Simulation summary

Compound  Symmetry  System  measured  Theory  Magnetic moment [μ_B/atom]
Co<sub>4</sub>WTi  F-43m  -  -  DFT-PBE  0.2
bcc Fe  -  -  saturation moment per atom 2.2 μB (bcc)  DFT-r2SCAN  2.6
tetragonal RuSrO<sub>3</sub>  I4/mcm  +2% uniaxial strain along [110]  unstrained RuSrO3 (orthorhombic perovskite, Pnma): saturation moment per atom 0.28 μB  DFT-PBE  0.4
SrLa2MnO5  I4/mcm  -  -  DFT-r2SCAN  0.0
PbAgPtMn  F-43m  -  -  DFT (LDA)  1.0
PdNi  P-6m2  -  -  DFT-PBE  0.5
NiCo5Pd2  P3m1  -  -  DFT-PBE  1.2
Fe2Co3Cu3  P4mm  -  -  DFT-PBE  1.3
NiPS<sub>3</sub>  C2/m  +1.5% biaxial strain in the (001) plane, other dimensions held  -  LDA+U  0.0
FePd<sub>3</sub>  C2/m  -  FePd3 (Pm-3m): net moment 1.1 μB/atom (reduced to 0 K, by magnetic induction measurements)  DFT-PBEsol  1.0
Ni2WSn  Fm-3m  on the lattice of Ni2MnSn  -  revPBE  0.0
γ′-NiFe<sub>3</sub>N  -  +1.5% uniaxial strain along [110]  unstrained NiFe3N (Pm-3m): saturation moment per atom 1.43 μB (powder)  BLYP  1.6
NdNaO<sub>2</sub>  I4<sub>1</sub>/amd  -  -  DFT-HSE06  0.8
VMo<sub>3</sub>Te<sub>8</sub>  P-6m2  -  -  DFT (LDA)  0.1
FePt  I4<sub>1</sub>/amd  -  FePt (L1_0, P4/mmm): saturation moment per atom 1.7 μB (approximate value, magnetometry)  DFT-PBEsol  1.6
CrAgP<sub>2</sub>Se<sub>6</sub>  -  2D form  -  DFT (LDA)  0.3